First-principles data

As measured, unstrained RuGe (B20 cubic, P213) has a band gap of 0.15 eV (ceramic, electrical resistivity).
Q: What does TM give for RuGe [R-3m] (on the lattice of PtGe)?
A: The calculated band gap is 0.00 eV.

Q: What does GGA-PBEsol give for V₂MoPd [P4/mmm]?
A: The lowest optical phonon at the zone centre (negative if imaginary) is 138.8 cm⁻¹.

Task: estimate the rev-vdW-DF2 result for Sn₂SSe₂Te [P3m1].
Answer: volume 27.2 Å³/atom

Task: estimate the DD-RSH-CAM result for ScGaAl₂N₄ [Pmm2] (+1% biaxial strain in the (001) plane).
Answer: calculated band gap 4.55 eV

Task: estimate the vdW-DF3-opt1 result for Ta₄WRe [P4/mmm] (remark: without LO-TO splitting).
Answer: highest zone-center phonon frequency 199 cm-1

Q: What does HISS give for IrPdSi₂ [Pmn2₁]?
A: The density of states within about 0.2 eV of the Fermi level is 0.102 states/eV per atom.

Task: estimate the WC result for Mg₃HgTe₄ [P-43m].
Answer: calculated band gap 1.10 eV

Task: estimate the r²SCAN result for RbIn₂TlSe₄ [P-6m2] (-2% biaxial strain in the (10-10) plane).
Answer: lowest optical phonon at the zone centre (negative if imaginary) 35.32 cm⁻¹, mean electronic relative permittivity 7.836 and long-wavelength refractive index (mean over directions) 2.799

Task: estimate the r²SCAN result for MgCd₃Se₂S₂ [Cmm2].
Answer: hole mass (harmonic mean over directions) 0.423 m_e, highest zone-centre vibration of the computed cell 324.7 cm⁻¹ and energy of mixing from MgCd3S4 and MgCd3Se4 in the P-43m structure 5.897 meV/atom

Q: What does GGA-PBEsol give for SrCa2As2P [Amm2]?
A: The formation energy is -1.09 eV/atom.

Task: estimate the GGA-PBEsol result for V₄As₂CN [P-3m1] (on the lattice of V4Au2CN).
Answer: density of states within about 0.2 eV of the Fermi level 1.033 states/eV per atom

Task: estimate the HISS result for TlHfS₂Cl [P2₁/m] (-1.5% uniaxial strain along [010]).
Answer: calculated smallest direct gap 2.549 eV